Relaxed structures from a DFT study of Sn on Te's site in TeO2 (P41212)

They can include metastable forms and reference structures, such as a clean host or a free molecule. Learned potentials proposed many of the starting structures, and made any amorphous part.

A periodic cell (O32SnTe15), relaxed in r2SCAN with forces of up to 0.16 eV/Å left:
48
Lattice="-9.6885 0 0 0 -9.6885 0 -4.8443 -4.8443 7.7035" pbc="T T T"
Sn -9.384 -9.384 0.004
Te -9.534 -4.725 0.016
Te -4.684 -4.682 0.006
O -3.102 -6.004 0.539
O -8.173 -1.25 0.457
O -3.082 -1.133 0.463
O -7.981 -6.023 0.553
O -4.179 -8.416 1.408
O -4.132 -3.539 1.399
O -9.012 -3.637 1.47
O -8.944 -8.374 1.623
Te -7.487 -2.292 1.905
Te -2.532 -2.25 1.883
Te -7.41 -7.125 1.993
Te -2.576 -7.132 1.957
O -10.855 -10.299 2.293
O -10.932 -5.55 2.446
O -6.175 -10.354 2.452
O -6.076 -5.485 2.497
O -3.649 -11.385 3.295
O -8.55 -11.47 3.355
O -8.473 -6.553 3.442
O -3.697 -6.595 3.383
Te -9.804 -9.798 3.807
Te -5.012 -9.853 3.855
Te -9.82 -4.974 3.859
Te -4.957 -4.958 3.906
O -11.441 -8.538 4.335
O -11.398 -3.624 4.273
O -6.542 -8.489 4.419
O -6.627 -3.701 4.36
O -10.331 -10.916 5.218
O -5.512 -11.014 5.261
O -10.396 -6.085 5.273
O -5.459 -6.004 5.425
Te -11.971 -12.249 5.721
Te -7.138 -12.324 5.81
Te -11.977 -7.418 5.761
Te -7.097 -7.375 5.832
O -13.218 -4.098 6.09
O -8.481 -4.164 6.247
O -13.264 -9.02 6.307
O -8.386 -8.974 6.317
O -10.869 -12.82 7.161
O -10.85 -7.944 7.179
O -6.093 -13.013 7.255
O -5.98 -7.922 7.252
Te -9.573 -14.375 7.699
